ZrVB4 (P6/mmm) was studied in PBEsol, where its atomic volume equals 8.8 A^3/atom.
VGaF<sub>6</sub> (vanadium gallium fluoride) (#148) (+2.25% isotropic strain within the (0001) plane) was studied in HSE12s, where its atomic volume equals 13.2 A^3/atom.
Within PET-MAD-S 1.6 (machine-learned potential), TlYSTe (#160) is found to have an atomic volume of 30.9 A^3/atom.
KHg<sub>2</sub>AlS<sub>4</sub> (potassium mercury aluminum sulfide) (#23) (pressure: 1 GPa) was studied in HSE06, where its atomic volume equals 25.6 A^3/atom.
Within PBEsol, W3VCN (Imm2) (-3% biaxial strain in the (010) plane) is found to have an atomic volume of 11.1 A^3/atom.
W<sub>2</sub>Mo<sub>2</sub>Se<sub>7</sub>S (#8) was studied in PET-MAD-S 1.6+D3(BJ) (machine-learned potential), where its atomic volume equals 20.4 A^3/atom.
lanthanum trialuminide (#221) was studied in HSE06, where its atomic volume equals 21.8 A^3/atom.
Ag<sub>4</sub>Br<sub>2</sub>I<sub>3</sub>Cl<sub>3</sub> (#8) was studied in rVV10, where its atomic volume equals 29.2 A^3/atom.
RbMg<sub>4</sub>Sb<sub>3</sub> (rubidium magnesium antimonide) (#123) (pressure: 4 GPa) was studied in WC, where its atomic volume equals 27.3 A^3/atom.
barium germanate (#19) was studied in PBEsol, where its atomic volume equals 16.7 A^3/atom.
Within r2SCAN+SOC, Ta2GeP (Pc) is found to have an atomic volume of 16.7 A^3/atom.
Within PBEsol+D3, c-boron nitride (ε_[001] = +3.6%, uniaxial) is found to have an atomic volume of 6.0 A^3/atom. In experiments on unstrained BN (F-43m), the volume is 5.91 Å³/atom (diffraction).
Ba<sub>2</sub>CaRuS<sub>6</sub> (barium calcium ruthenium sulfide) (#87) was studied in mBEEF, where its atomic volume equals 24.4 A^3/atom.
Within r2SCAN, fluorite-type nickel disilicide is found to have an atomic volume of 13.0 A^3/atom. In experiments on NiSi2 (Fm-3m), the volume is 13.17 Å³/atom (diffraction).
ZnCaAsCl (#166) was studied in SCAN+rVV10, where its atomic volume equals 22.9 A^3/atom.
Bi<sub>2</sub>Sc<sub>4</sub>AsTe (#65) was studied in LDA, where its atomic volume equals 23.5 A^3/atom.
Within LAK, RuPbTeO<sub>6</sub> (#149) (pressure: 5 GPa) is found to have an atomic volume of 13.8 A^3/atom.
Nb2CuCS2 (P3m1) (at 7.5 GPa) was studied in SevenNet-0 (machine-learned potential), where its atomic volume equals 14.2 A^3/atom.
Within PBEsol, intermetallic VNi<sub>2</sub> (#139) (remark: doubtful: it relaxed to a cell whose proportions differ from the given one's by over 8%) is found to have an atomic volume of 11.2 A^3/atom. As measured, VNi2 (Immm) has a volume of 11.57 Å³/atom (diffraction).
Within AM05, La<sub>4</sub>Se<sub>3</sub>O<sub>4</sub> (#38) (-1.6% isotropic strain within the (010) plane) is found to have an atomic volume of 20.1 A^3/atom. In experiments on unstrained La4Se3O4 (Amm2), the volume is 21.02 Å³/atom (298 K, diffraction).
Within PET-OMat-S (machine-learned potential), Ca<sub>5</sub>SrS<sub>2</sub>Se<sub>4</sub> (#12) is found to have an atomic volume of 26.2 A^3/atom.
Within PBEsol, intermetallic La<sub>2</sub>Cu<sub>2</sub>Sn (#65) is found to have an atomic volume of 23.2 A^3/atom.
Within PBEsol, NaAuCdS<sub>2</sub> (sodium gold cadmium sulfide) (#156) is found to have an atomic volume of 22.0 A^3/atom.
BiSbTe<sub>2</sub>I<sub>2</sub> (#6) was studied in r2SCAN+D4, where its atomic volume equals 37.9 A^3/atom.
Within PBEsol, intermetallic LaTi<sub>2</sub>Co<sub>2</sub> (#69) is found to have an atomic volume of 17.1 A^3/atom.
TlHF<sub>2</sub> (#166) (ε_[0001] = -1%, uniaxial) was studied in r2SCAN, where its atomic volume equals 19.4 A^3/atom.
MgCd<sub>2</sub>S<sub>3</sub> (magnesium cadmium sulfide) (#71) was studied in r2SCAN, where its atomic volume equals 19.5 A^3/atom.
Within PET-OMAD-S (machine-learned potential), TaNbAsBi (#25) is found to have an atomic volume of 19.8 A^3/atom.
Within r2SCAN+D3(BJ), VTe2 (P-3m1) is found to have an atomic volume of 25.6 A^3/atom. In the lab, VTe2 (C2/m) shows a volume of 24.47 Å³/atom (diffraction).
Within LDA, intermetallic LiTiRhPb (#216) is found to have an atomic volume of 15.3 A^3/atom.
AgCu<sub>2</sub>InSe<sub>4</sub> (silver copper indium selenide) (#121) was studied in PET-MAD-S 1.6 (machine-learned potential), where its atomic volume equals 23.8 A^3/atom.
Within LDA, RbCdBiI<sub>6</sub> (rubidium cadmium bismuth iodide) (#149) (pressure: 6 GPa) is found to have an atomic volume of 34.9 A^3/atom.